As measured, MgCu2 (Fd-3m) has a formation enthalpy of -33.55 kJ/mol, or -0.1159 eV/atom (calorimetry). Calculations on MgCu2 in Fd-3m with r²SCAN+D4 yield a ΔHf of -0.10 eV per atom.
When Ag2MoO4 (Fd-3m) is measured, the optical gap is 3.38 eV (the highest of five samples, the lowest being 3.30 eV, at an unstated temperature, by diffuse reflectance, on a powder). With HISS, we obtain for silver orthomolybdate in #227 (r2SCAN-optimized structure) a theoretical direct gap Eg^dir of 4.41 eV.
Experimentally, CsSCN (Pnma) has a bulk modulus of 13.2 GPa (adiabatic). Calculations on caesium thiocyanate in #62 with DFT (LDA) yield a bulk modulus B0 of 19 GPa.
Experimentally, Ca4GdO(BO3)3 (Cm) has a static permittivity of 10.5 (along a, free permittivity ε11). With PBE+D3, we obtain for Ca4GdO(BO3)3 in Cm a static k value of 11.3.
Calculations on Ba4Ga4SnSe12 in #114 with r²SCAN, corrected for spin-orbit coupling yield a ΔHf of -1.39 eV per atom.
With r²SCAN, corrected for spin-orbit coupling, we obtain for PrPt2 in Fd-3m a ΔHf of -1.08 eV per atom.
Experiment gives LiH (Fm-3m) a volume of 8.16 Å³/atom (diffraction). With BEEF-vdW, we obtain for lithium hydride in #225 an atomic volume of 8.1 Å3/atom.
When V2O3 (R-3c) is measured, the longitudinal speed of sound is 7.517 km/s (α-Al2O3 type (trigonal), single crystal, 273 K, Hill average, ultrasonic pulse), the transverse speed of sound is 4.058 km/s (α-Al2O3 type (trigonal), single crystal, 273 K, Hill average, ultrasonic pulse) and the Debye temperature is 625.2 K (α-Al2O3 type (trigonal), single crystal, 298 K, from elastic constants, from Hill average moduli, ultrasonic pulse). With vdW-DF2, we obtain for rhombohedral divanadium trioxide a longitudinal sound velocity of 8.06 km/s, a shear sound velocity of 4.33 km/s and a θD of 654 K.
Calculations on caesium silver antimony chloride double perovskite in #225 with r²SCAN0 yield a theoretical direct gap Eg^dir of 4.18 eV.
Experiment gives TlAsS2 (P21/c) a band gap of 1.8 eV (lorandite). Calculations on lorándite TlAsS2 (at the r2SCAN+rVV10 geometry) with CAM-B3LYP yield a theoretical Eg of 4.77 eV.
Measurements on YN (Fm-3m) find a formation enthalpy of -71.5 kcal/mol, or -1.55 eV/atom (fcc, 298 K). Calculations on rock-salt yttrium(III) nitride with r²SCAN+D3 yield a ΔHf of -2.04 eV per atom.
Calculations on niobium triselenide in #11 with PBE+D3 yield a bulk modulus B0 of 51 GPa.